First-principles data

CoCu in P-6m2 | SevenNet-l3i5 (machine-learned potential) | K_0 199 GPa
tetragonal Pt2CoSi6 in I4/mmm | PET-OMat-S (machine-learned potential) | K_0 149 GPa
tetragonal Ag3Se2 in P-421m | PET-OMat-S (machine-learned potential) | K_0 53 GPa
Ba2SrZr3O9 in P4/mmm | rigid-ion Morse (force field) | K_0 181 GPa
monoclinic Nb3Zr2C2N3 in Cm | PET-OMAD-S (machine-learned potential) | K_0 259 GPa
rhombohedral CsGeI3 in R3m | PET-OMAD-S (machine-learned potential) | K_0 13 GPa
beta-Sn | r²SCAN | K_0 55 GPa; vs measured: bulk modulus 57 GPa (tetragonal, isothermal)
Fe3GaN in Pm-3m | PBEsol (remark: doubtful: a missing or small moment may come from starting with too little spin, or none) | K_0 277 GPa
orthorhombic TiHfN2 in Pmmn | PET-OMat-S (machine-learned potential) | K_0 248 GPa
tetragonal HfZrGeTiO8 in I-4, on the lattice of HfZrGeSiO8 | SevenNet-0+D3(BJ) (machine-learned potential) | K_0 257 GPa
orthorhombic Mo3WS8 in Pmm2 | SevenNet-0+D3(BJ) (machine-learned potential) | K_0 72 GPa
tetragonal CuNaBr2 in P4/mmm | PET-MAD-S 1.6 (machine-learned potential) | K_0 36 GPa
orthorhombic TlI in Cmcm | optB88-vdW | K_0 17 GPa; vs measured: bulk modulus 17.1 GPa
hexagonal AlGaIn2O6 in P-6m2 | PBEsol | K_0 184 GPa
hexagonal Cu3Co in P63/mmc | PET-OMat-S (machine-learned potential) | K_0 153 GPa
monoclinic TiZnO3 in C2/m | PBEsol | K_0 126 GPa
Al2AsP in R3m | PBE+D3 | K_0 76 GPa
rhombohedral In3GaO6 in R-3 | r²SCAN | K_0 146 GPa
monoclinic Mo2W2SeS7 in Cm | PET-OMat-S+D3(BJ) (machine-learned potential) | K_0 59 GPa
tetragonal Bi2GaTl in P4/mmm, on the lattice of TlInBi2 | PBEsol | K_0 33 GPa
tetragonal Mg5Se4Te in I-4m2 | PET-MAD-S 1.6 (machine-learned potential) | K_0 45 GPa
orthorhombic CdSnCs2Br3Cl3 in Pmmm | MACE-MPA-0 (machine-learned potential) | K_0 22 GPa
galena (PbS), started as rocksalt | PBEsol | K_0 60 GPa; vs measured: bulk modulus 52 GPa
cubic TiSnBa2O6 in Fm-3m, at 3 GPa | r2SCAN+SOC | K_0 183 GPa
TiNiSi in F-43m | PBE | K_0 156 GPa
hexagonal Hg6VMg in P-6m2 | PET-OMat-S (machine-learned potential) (remark: doubtful: it relaxed to a cell whose proportions differ from the given one's by over 8%) | K_0 42 GPa
paraguanajuatite (Bi2Se3) | GFN1-xTB (tight binding) | K_0 43 GPa; vs measured: bulk modulus 53 GPa (rhombohedral tetradymite, 300 K, high-pressure powder XRD)
tetragonal GaInAs2 in P-4m2, on the lattice of InGaP2 | PBEsol | K_0 102 GPa
cubic MoV4Nb in F-43m | PET-OMAD-S (machine-learned potential) | K_0 188 GPa
MnFeAlSb in P21 | SevenNet-0 (machine-learned potential) | K_0 101 GPa
cubic ZrPbO3 in Pm-3m | PBE | K_0 157 GPa; vs measured: ZrPbO3 (Pbam): bulk modulus 102 GPa
CsCl-type RuSi | r²SCAN | K_0 283 GPa